Au₂MgPd₃ (Cmmm) by EAM (force field) (remark: doubtful: it relaxed to a cell whose proportions differ from the given one's by over 8%) => average volume per atom 16 Å^3/atom
Ag₅Au₂In₁₆Ni (I222) by r2SCAN => average volume per atom 22 Å^3/atom
C₃Nb₃Ta (Cmcm) by PET-OMAD-S (machine-learned potential) => average volume per atom 12 Å^3/atom
FeMn₈RuTi₁₀ (I4/mmm) by PET-OMat-S (machine-learned potential) => average volume per atom 13 Å^3/atom
As₆Ta₅W (Amm2) by PBEsol => average volume per atom 16 Å^3/atom
BaCoNd₂O₅ (Immm) by PET-OMat-S (machine-learned potential) => average volume per atom 15 Å^3/atom [measured: volume 14.87 Å³/atom (diffraction)]
AlNbNiRu (I-4m2) by PBEsol => average volume per atom 14 Å^3/atom
ordered PbSe₀.₇₅Te₀.₂₅ (Imm2) by PBEsol => average volume per atom 30 Å^3/atom
AgGaMg₂S₄ (Fmm2) by PBEsol => average volume per atom 22 Å^3/atom
Ag4Si (P-421c) by PBEsol => average volume per atom 17 Å^3/atom
KRbS (Pnma) by PET-MAD-S 1.6 (machine-learned potential) => average volume per atom 32 Å^3/atom
AuCl₄K₅ (C2/m) by PBEsol => average volume per atom 32 Å^3/atom
AgAuGa₄La₂ (Amm2) by PET-OMat-S (machine-learned potential) => average volume per atom 22 Å^3/atom
triclinic CuO₄W by PET-OMat-S (machine-learned potential) (remark: not the ground state) => average volume per atom 12 Å^3/atom [measured: volume 11.02 Å³/atom (diffraction)]
Au₂BaOSr₃ (Immm) by r2SCAN => average volume per atom 30 Å^3/atom
Ag₄In₄SeTe₇ (P1) by r2SCAN => average volume per atom 33 Å^3/atom